Calculated properties

crystal	space group	case	method	remark	calculated bandgap energy [eV]	observed
Rb3ICl2F6	C2/m	-	DFT (PBEsol)	-	2.76	-
YNiHgGe2	I-4m2	-	DFT (PBEsol)	-	0.00	-
BaAgO2	P4/mmm	-	HSE06 hybrid DFT	-	0.00	-
ZrNbN2	P-6	on the lattice of ZrWN2	r2SCAN meta-GGA	-	0.00	-
Au2CuAl	P4/mmm	on the lattice of Pt2CuAl	LAK	-	0.00	-
CaNiRuSi2	I-4m2	on the lattice of CaPdRuSi2	HSE06 hybrid DFT	-	0.00	-
Ga2AlPSb2	P3m1	+1.5% uniaxial strain along [1-100], other dimensions held	r2SCAN-L	-	0.00	-
MgNi2Al	P4/mmm	+1.5% uniaxial strain along [110]	DFT (PBEsol)	-	0.00	-
Nb2Ni	I4/mcm	+2.4% biaxial strain in the (100) plane, other dimensions held	HSE06 hybrid DFT	-	0.00	-
ScAlN2	P3m1	at 7.5 GPa	TASK	-	4.26	-
Pb3SnSeTe3	P4/mmm	+3% biaxial strain in the (001) plane, other dimensions held	DFT (PBEsol)	-	0.00	-
PtZr2S3Te3	Cm	-	HSE06+D3(BJ)	-	0.40	-
CuIn4Sb4S	R3m	on the lattice of CdIn4Sb4S	HSE06 hybrid DFT	-	0.00	-
B20 RuGe	-	-2% uniaxial strain along [001]	r2SCAN0	doubtful	1.26	unstrained RuGe (B20 cubic, P213): band gap 0.15 eV (ceramic, electrical resistivity)
TaIrRhIn	I-4m2	-	HSE12s	-	0.00	-
Nb3V2Cr	Cmmm	+2.4% biaxial strain in the (001) plane	HSE06 hybrid DFT	-	0.00	-
In2AlGaS4	Cm	-0.5% biaxial strain in the (010) plane	r2SCAN meta-GGA	-	1.20	-
V3MoS5Se3	P3m1	on the lattice of W3MoS5Se3	HSE06+D3(BJ)	-	0.00	-
M-YTaO4	C2/c	-	HSE06 hybrid DFT	-	5.74	band gap 5.0 eV (transmittance)
RbNaCdS2	I-4m2	-	HSE06 hybrid DFT	-	2.56	-
CrMo3Ru2	R-3m	+2.4% biaxial strain in the (11-20) plane	r2SCAN meta-GGA	-	0.00	-
Y2CN2O2	P63/mmc	-	DD-r2SCANH	-	6.18	-
InGa2Te2Se	Cm	-3% biaxial strain in the (001) plane	HSE06+D3(BJ)	-	1.77	-
MnRu2Sn	Fm-3m	-	HSE06 hybrid DFT	not the ground state	0.00	-
Ru3CuAl2	P3m1	on the lattice of Ag3CuAl2	r2SCAN+SOC	-	0.00	-
Ga3AlP2Sb2	R3m	+1.2% uniaxial strain along [11-20]	HSE06 hybrid DFT	-	0.17	-
HfZr2SSe5	Cm	-	rev-vdW-DF2	-	0.37	-
LuAl	Pm-3m	-0.8% uniaxial strain along [001]	HSE06 hybrid DFT	-	0.00	-
TaVB4	P6/mmm	-	MS-B86bl	-	0.00	-
Ga2Al2N3P	P3m1	+1.6% biaxial strain in the (0001) plane	LAK	-	0.00	-
CdZn4Se4Te	Imm2	at 2 GPa	HSE06 hybrid DFT	-	1.68	-
BaSrSTe	R3m	-	optB88-vdW	-	1.85	-